Calculated properties

Formula & Space group & System & Functional & Result & experimental value \\
\hline
cubic Co1 Fe7 & Im-3m & - & DFT-r2SCAN & net magnetic moment μ 2.5 Bohr magnetons per atom & - \\
A-site-ordered perovskite NdCu3Fe4O12 & - & - & r2SCAN+U & density 6.14 g/cm³; signed distance to the hull of all other phases (positive above) 21 meV atom⁻¹ & - \\
Cs3OI & P63/mmc & - & r2SCAN+rVV10 & density 4.62 g/cm³; signed distance to the hull of all other phases (positive above) -63 meV atom⁻¹; E_coh 2.83 eV per atom & - \\
Nb2Cr2C3 & C2/m & - & linear response in PBEsol & λ 0.42 & - \\
tetragonal As1 O1 Y1 Zn1 & P4/nmm & - & DFT-HSE06 & calculated VBM–CBM gap 1.8 eV & band gap = 1.9 eV (optical) \\
orthorhombic As1 P1 Zn1 & I212121 & - & DFT-r2SCAN & calculated VBM–CBM gap 0.9 eV & - \\
La2Ni4AlSi3 & P4mm & - & the RPA on the bulk modulus (on r2SCAN's orbitals) & bulk modulus in the random-phase approximation 116 GPa & - \\
tetragonal Ca1 Co1 N1 & P42/mmc & - & DFT-r2SCAN & density 4.20 g/cm³; signed distance to the hull of all other phases (positive above) -21 meV atom⁻¹; E_coh 4.58 eV per atom & - \\
rhombohedral F3 In1 (11-20) & R-3c & - & DFT-r2SCAN & γ_surf 0.8 J/m² & - \\
cubic Fe1 H6 Mg2 & Fm-3m & - & HSEsol & mean atomic volume 7 Å³ per atom & volume = 7.38 Å³/atom (diffraction) \\
trigonal Ca2 P2 Sr1 & P-3m1 & - & the RPA on formation and cohesion (on r2SCAN's orbitals) & RPA cohesive energy 3.56 eV per atom; RPA formation energy -1.29 eV per atom & - \\
rhombohedral La2 Mg1 Ni1 O6 & R-3 & - & a learned potential, at 300 K with vibrations, on a structure that the potential relaxed and DFT didn't & volume at 300 K from a machine-learned potential including vibrational effects 11.41 Å³ per atom & - \\
PbZrO4 & I41/a & - & DFT-HSE06 & calculated VBM–CBM gap 3.0 eV & - \\
tetragonal Cu1 Nb2 Si2 & P4/mbm & - & r2SCAN+rVV10 & modulus of elasticity in shear 91.4 GPa; Young's modulus 236 GPa & - \\
orthorhombic Al4 C1 O4 & Cmc21 & - & DFT-r2SCAN & K0 138 GPa & - \\
monoclinic Be1 Li1 N1 & P21/c & element: Li, temperature: 900, vacancies: 2 & PET-MAD, by classical dynamics & log10 Li self-diffusivity (or upper limit) in MD simulations with a universal machine-learned force field at T = 900 K and 2% Li-site vacancy concentration -6.82 cm²/s; log10 partial ionic conductivity of lithium at 900 K with 2% of Li sites unoccupied (MD with a universal ML force field, value or upper bound) -1.58 S/cm; Arrhenius activation energy of lithium diffusivity with 2% of lithium sites unoccupied from MD simulations using a foundation potential 0.42 eV & - \\